First-principles data

| compound | symmetry | system | method | remark | result | measured |
|---|---|---|---|---|---|---|
| hexagonal mercuric oxide | P6₃/mcm, no. 193 | - | r2SCAN+rVV10 | - | calculated least direct gap 2.03 eV | - |
| monoclinic BaC₂O₄·H₂O | C2/m, no. 12 | - | PBE | - | energy of formation -1.60 eV per atom | - |
| monoclinic TmTl₃TeSe₅ | Cm, no. 8 | - | r2SCAN+rVV10 | 4f levels left out | calculated band gap 0.59 eV | - |
| hexagonal Hg₂SrF₆ | P6̄, no. 174 | - | r2SCAN+rVV10 | - | density 8.47 g/cm³; energy above competing phases 6 meV/atom; cohesive energy 3.50 eV/atom | - |
| tetragonal Co₂Ni₃Zn₃Se₈ | P4̄, no. 81 | - | r2SCAN | - | calculated band gap 0.00 eV | - |
| hexagonal InNiCl₃ | P6₃/mmc, no. 194 | - | r2SCAN+U+rVV10 | - | volume 23.2 Å³ per atom | - |
| tetragonal SnHg₂Se₄ | I4̄, no. 82 | - | HSE06 | - | calculated band gap 1.01 eV | - |
| trigonal KC₈Cl | P3m1, no. 156 | - | r2SCAN+rVV10 | - | calculated band gap 0.00 eV | - |
| triclinic NaSbBF₇ | P1, no. 1 | - | PBE | - | volume 19.5 Å³ per atom | - |
| monoclinic Sc₂TeBr₄ | C2, no. 5 | - | the learned potential PET-MAD, at its own relaxed structure and not DFT's | - | volume in a learned potential, at its own relaxed structure 32.73 Å³ per atom; formation energy in a learned potential, at its own relaxed structures -1.819 eV per atom; energy above rivals in a learned potential, at its own relaxed structures 30 meV per atom | - |
| rhombohedral Co₁₅Fe₂Y₂ | R3̄m, no. 166 | - | r2SCAN | - | energy of formation -0.09 eV per atom | - |
| MnRuAl2 | Fm-3m | - | r2SCAN | - | energy of formation -0.54 eV per atom | - |
| LuCuSe2 | I-42d | - | HSE06 | - | calculated band gap 2.48 eV | - |
| CsPdF5 | P-1 | - | r2SCAN+rVV10 | - | density 4.75 g/cm³; energy above competing phases 8 meV/atom; cohesive energy 3.44 eV/atom | - |
| rhombohedral SnAuY | R3m, no. 160 | - | r2SCAN+rVV10 | - | volume 24.1 Å³ per atom | SnAuY (P63mc): volume = 22.87 Å³/atom (diffraction) |
| tetragonal AcCuOS | P4/nmm, no. 129 | - | r2SCAN | - | net moment 0.00 μB per atom | - |
| monoclinic SbSICl₈ | C2/m, no. 12 | - | r2SCAN+D4 | - | volume 29.1 Å³ per atom | - |
| cubic TiCoSr₂O₆ | Fm3̄m, no. 225 | - | r2SCAN+U | the magnetic order is undecided | largest atomic moment 0.89 μB; magnetisation 0.10 T; lead of parallel spins over the best other order 1 meV per magnetic atom | - |
| Gd2NiIr3Si4 | P-4m2 | - | r2SCAN | - | density 10.85 g/cm³; energy above competing phases 19 meV/atom; cohesive energy 6.33 eV/atom; states at Fermi level 0.34 per eV per atom | - |
| triclinic V₂MnO₅ | P1̄, no. 2 | - | r2SCAN+U | - | energy of formation -2.36 eV per atom | - |
| rhombohedral chromium(II) chloride | R3̄, no. 148 | transition: Néel | r2SCAN+U fit to orders | - | Curie-Weiss temperature by the fit to orders -326 K | CrCl2 (Pnnm): Curie-Weiss temperature = -149 K (magnetic susceptibility) |
| orthorhombic Co₅Mg₄Si₃ | Amm2, no. 38 | - | r2SCAN | - | energy of formation -0.23 eV per atom | - |
| K2NaGaAs2 | Ibam | - | PBE | - | volume 28.3 Å³ per atom | volume = 27.31 Å³/atom (diffraction) |
| tetragonal ZnMnP | P4/nmm, no. 129 | - | r2SCAN | - | net moment 0.00 μB per atom | - |
| KCoF3 | P4/mmm | - | PBE | - | largest atomic moment 2.47 μB; magnetisation 0.00 T | ordered moment = 3.33 μB (powder, for Co, neutron diffraction) |
| FeBr2 | Pnnm | - | r2SCAN+U+rVV10 | - | largest atomic moment 3.62 μB; magnetisation 0.00 T; lead of parallel spins over the best other order -35 meV per magnetic atom | FeBr2 (CdI2-type, P-3m1): ordered moment = 4.4 μB (for Fe); FeBr2 (P-3m1): saturation moment per atom = 1.416 μB (in a saturating field, 4.2 K, magnetization above the metamagnetic transition at 3.15 T) |
| orthorhombic TaAgRb₂S₄ | Fddd, no. 70 | - | r2SCAN+rVV10 | - | calculated band gap 2.82 eV | - |
| rhombohedral FeMnAgCl₆ | R3, no. 146 | - | r2SCAN+U+rVV10 | - | largest atomic moment 4.41 μB; magnetisation 0.00 T; lead of parallel spins over the best other order -121 meV per magnetic atom | - |
| tetragonal ZnLu₂BaO₅ | I4/mcm, no. 140 | - | r2SCAN | - | density 8.95 g/cm³; cohesive energy 6.03 eV/atom | - |
| monoclinic V₂NiSe₄ | C2/m, no. 12 | - | PBE | - | volume 17.3 Å³ per atom | volume = 17.41 Å³/atom (diffraction) |
| monoclinic hafnium oxide | C2/m, no. 12 | - | HSE06 | - | calculated least direct gap 6.41 eV | HfO2 (monoclinic, P21/c): smallest direct gap = 5.61 eV (powder, 300 K, diffuse reflectance) |
| hexagonal GaZn₂Ba₂Ge | P6̄m2, no. 187 | - | r2SCAN | - | net moment 0.03 μB per atom | - |